First-principles data

## InGaAl2O6 (Cm), -1.5% biaxial strain in the (100) plane
DFT-PBE results
longest distance from O to its first shell of neighbours: 2.218 Å
strain normal to the (100) plane: 1.770 %

## H<sub>2</sub>InKO<sub>2</sub> (Amm2, orthorhombic)
rev-vdW-DF2 results
computed band gap: 1.2 eV

## HfZr2TiS8 (I-42m)
SevenNet-0+D3(BJ) (machine-learned potential) results
formation energy: -1.5 eV per atom

## ordered Cd<sub>0.2</sub>Hg<sub>0.8</sub>Se (R3m, rhombohedral)
DFT-PBE results
volume: 31 Å³ per atom

## CsCl-type CsBr (Pm-3m), at 1.5 GPa
HSE06@PBE results
computed smallest direct gap: 5.838 eV
lab value: CsBr (CsCl type, Pm-3m) at ambient pressure: band gap = 7.3 eV (mostly low-temperature values)

## bcc Fe (Im-3m), at 6 GPa
DFT-PBE results
computed band gap: 0.0 eV
lab value: Fe (Im-3m) at ambient pressure: band gap = 0 eV (a metal, no gap)

## ordered Hf<sub>0.2</sub>Ti<sub>0.8</sub>N (C2/m, monoclinic)
SevenNet-l3i5 (machine-learned potential) results
bulk modulus: 282 GPa

## MnAu (Pm-3m), on the lattice of MnHg
DFT-r2SCAN results
magnetic moment: 0.0 μB per atom

## Ag<sub>2</sub>In (R-3m, rhombohedral)
DFT-PBE results
density of states within about 0.2 eV of the Fermi level: 0.310 states/eV per atom
mean Fermi velocity: 11.53 10⁵ m/s

## Ba<sub>2</sub>CuO<sub>6</sub>Sb<sub>2</sub> (I4/mmm, tetragonal)
vdW-DF-C09 results
formation energy: -1.8 eV per atom

## ordered InP<sub>0.4</sub>Sb<sub>0.6</sub> (R3m, rhombohedral), (11-20) in-plane biaxial strain of -1.5%
PET-MAD-S 1.6+D3(BJ) (machine-learned potential) results
volume: 30 Å³ per atom

## ordered AlAs<sub>0.75</sub>P<sub>0.25</sub> (P-43m, cubic)
PBE+D2 results
hole mass (harmonic mean over directions): 0.267 m_e

## Ge<sub>2</sub>NiRu<sub>2</sub>Si (P3m1, trigonal), P = 6 GPa
optB88-vdW results
density of states within about 0.2 eV of the Fermi level: 0.950 states/eV per atom

## InN<sub>3</sub>Sc<sub>2</sub> (I4/mmm, tetragonal)
DFT (LDA) results
formation energy: -1.5 eV per atom

## K2CaC2O6 (R-3m), -1.5% biaxial strain in the (0001) plane
PBEsol+D3 results
hole mass (harmonic mean over directions): 2.086 m_e

## hexagonal MoP, (0001) in-plane biaxial strain of -2.4%
SevenNet-l3i5 (machine-learned potential) results
volume: 14 Å³ per atom
lab value: unstrained MoP (P-6m2): volume = 14.35 Å³/atom (diffraction)

## MgGeN2 (P3m1), -2.25% biaxial strain in the (0001) plane
DFT (LDA) results
energy relative to the unstrained cell: 12.95 meV/atom
mean in-plane stress, positive in tension: -8.359 GPa

## PdSi<sub>2</sub> (I4/mcm, tetragonal)
WC results
formation energy: -0.2 eV per atom

## MoReTe<sub>4</sub> (P-6m2, hexagonal)
vdW-DF-cx results
formation energy: 0.0 eV per atom

## Pt<sub>3</sub>Se<sub>4</sub>Te<sub>2</sub> (P-3m1, trigonal), (0001) in-plane biaxial strain of +1.5%
PBE+D3(BJ) results
remark: doubtful: the k-mesh, or the interpolation on it, may be too coarse
density of states within about 0.2 eV of the Fermi level: 0.303 states/eV per atom

## B1-MoN (Fm-3m, cubic)
DFT-r2SCAN results
density of states at the Fermi level: 0.864 states/eV per atom
mean Fermi velocity: 5.937 10⁵ m/s

## MgPb (Pmma), -1.5% biaxial strain in the (001) plane
EAM (force field) results
remark: doubtful: it relaxed to a cell whose proportions differ from the given one's by over 8%
lowest optical phonon at the zone centre (negative if imaginary): 37.97 cm⁻¹

## S<sub>4</sub>Tl<sub>2</sub>ZnZr (C2/m, monoclinic), (001) in-plane biaxial strain of +3%
PET-MAD-S 1.6 (machine-learned potential) results
volume: 24 Å³ per atom

## GeO<sub>4</sub>Ti (Cmmm, orthorhombic)
DFT-PBE results
volume: 10 Å³ per atom

## GeSiO4 (P-421m)
DFT-PBE results
formation energy: -2.0 eV per atom

## O<sub>3</sub>PbPd<sub>2</sub> (Cmmm, orthorhombic), P = 12 GPa
DFT-r2SCAN results
volume: 13 Å³ per atom

## SnGe2Te3 (I4/mmm), at 6 GPa
DFT-PBEsol results
lattice constant a: 4.141 Å
lattice constant c: 17.50 Å
density: 7.159 g/cm³
mean distance to the nearest neighbour: 2.862 Å
shortest distance from Te to its first shell of neighbours: 2.830 Å
longest distance from Te to its first shell of neighbours: 2.995 Å

## La<sub>2</sub>MgO<sub>6</sub>Ti (P2<sub>1</sub>/c, monoclinic), (001) in-plane biaxial strain of +1.5%
DFT-PBE results
volume: 13 Å³ per atom
lab value: unstrained La2MgO6Ti (P21/c): volume = 12.10 Å³/atom (diffraction)

## PdNi3Ag2Sn2 (Pm), -0.75% biaxial strain in the (010) plane
DFT-PBE results
density of states within about 0.2 eV of the Fermi level: 0.595 states/eV per atom
energy relative to the unstrained cell: 0.959 meV/atom
mean in-plane stress, positive in tension: -1.184 GPa

## K<sub>2</sub>NbO<sub>6</sub>Sb (P4/mmm, tetragonal)
SevenNet-0 (machine-learned potential) results
formation energy: -2.0 eV per atom

## Al<sub>2</sub>GaN<sub>4</sub>Y (Cmmm, orthorhombic), under biaxial strain of +4.5% in the (010) plane, other dimensions fixed
DFT-PBE results
mean distance to the nearest neighbour: 2.133 Å
shortest distance from N to its first shell of neighbours: 2.035 Å
longest distance from N to its first shell of neighbours: 2.357 Å

## K<sub>5</sub>NaSe<sub>3</sub> (P-62m, hexagonal), P = 3 GPa
WC results
computed band gap: 1.1 eV